PBEsol0 gives Ge2SeTe (R3m) (+3% biaxial strain in the (0001) plane, other dimensions held) a calculated band gap of 1.36 eV.
DD-PBE0 gives BrCsF2Sn (Cm, No. 8) (-1.5% uniaxial strain along [010]) a calculated smallest direct gap of 5.076 eV.
OFR2 gives V7W (I4/mmm, No. 139) a calculated band gap of 0.00 eV.
GGA-PBEsol gives InPd5 (P-62m, No. 189) (on the lattice of Ag5In) a density of states within about 0.2 eV of the Fermi level of 0.995 states/eV per atom, a Drude plasma energy (mean over directions) of 4.110 eV, a Drude plasma energy (in the basal plane) of 4.336 eV, a Drude plasma energy (along c) of 3.614 eV, a resistivity times mean free path, ρλ (mean over directions) of 11.27 10⁻¹⁶ Ω m² and a resistivity times mean free path, ρλ (in the basal plane) of 9.775 10⁻¹⁶ Ω m².
r²SCAN predicts that AsCdSbSr2 (Cmc2_1, No. 36) (remark: without LO-TO splitting) has a highest zone-center phonon of 166 cm⁻¹.
PBEsol+U+D4 gives BaCaOS (P63mc) an electron effective mass of 0.36 electron masses.
MACE-MPA-0 (machine-learned potential) gives GeIrZr (P-62m, No. 189) a formation energy of -0.86 eV per atom.
GGA-PBEsol predicts that Ca2SSe2Sr (Immm, No. 71) has a hole mass (harmonic mean over directions) of 0.445 m_e, a shear modulus (Hill average) of 34.23 GPa, a Young's modulus (Hill average) of 84.28 GPa, a Poisson's ratio (Hill average) of 0.231 and a longitudinal speed of sound in a polycrystal of 5.042 km/s.
PBEsol+DMFT predicts that Mo2N4TaW (Amm2, No. 38) has a largest lasting moment of a d shell in the paramagnet of 0.092 μB, a largest instantaneous moment of a d shell of 1.691 μB and a mass enhancement of the quasiparticles of 1.073.
SevenNet-l3i5 (machine-learned potential) gives Hf3PtCu2 (P4/mmm) a volume of 17.5 Å³ per atom.
GGA-PBEsol predicts that W2GaC (R3m) has a formation energy of 0.02 eV per atom.
r²SCAN predicts that GeSiSn (P3m1, No. 156) has a formation energy of 0.12 eV per atom.
DFT-LDA predicts that orthorhombic tridymite (silica) (C222_1, No. 20) (-3% uniaxial strain along [001]) has a volume of 14.2 Å³ per atom. When unstrained SiO2 (C2221) is measured, the volume is 15.08 Å³/atom (diffraction).
SevenNet-l3i5 (machine-learned potential) gives AsCl3FRb (P1, No. 1) (-4.5% biaxial strain in the (001) plane) (remark: doubtful: it relaxed to a cell whose proportions differ from the given one's by over 8%) an energy relative to the unstrained cell of 5.943 meV/atom and a mean in-plane stress, positive in tension of -0.771 GPa.
HLE17 gives KRbS4Sc2 (P-6m2, No. 187) a hole mass (harmonic mean over directions) of 0.726 m_e.
r²SCAN predicts that Al2Ca2CdGa2Zn3 (C2, No. 5) has a mean distance from Zn to its 5 nearest neighbours of 2.616 Å and a mean distance from Cd to its 5 nearest neighbours of 2.696 Å.
GGA-PBEsol gives CsH2Rb (R3m, No. 160) an elastic Debye temperature of 163.8 K.
GGA-PBEsol gives FePt4Rh (Amm2, No. 38) (on the lattice of FeRhNi4) a magnetic moment of 0.58 μB per atom.
PET-OMat-S (machine-learned potential) predicts that AgB2Ir2Sc (Cmmm, No. 65) has a bulk modulus of 177 GPa.
HSE predicts that Br3Cl3Rb2Te (Cm, No. 8) (remark: doubtful: it includes the strain energy of another functional's geometry) has an energy of mixing from Rb2TeBr6 and Rb2TeCl6 in the I4/m structure of 3.594 meV/atom.
AM05 gives GaAs (gallium arsenide) (P6_3/mmc, No. 194) (remark: doubtful) a mean Fermi velocity of 8.737 10⁵ m/s.
r²SCAN gives F6NiSc (R-3, No. 148) (at 1.5 GPa) (remark: without LO-TO splitting) a highest zone-center phonon of 616 cm⁻¹.
BLYP gives In5PSb4 (R3m, No. 160) a volume of 37.2 Å³ per atom.
r2SCAN+SOC predicts that AuCu2Hg5 (I4/mmm, No. 139) has a density of states within about 0.4 eV of the Fermi level of 0.312 states/eV per atom.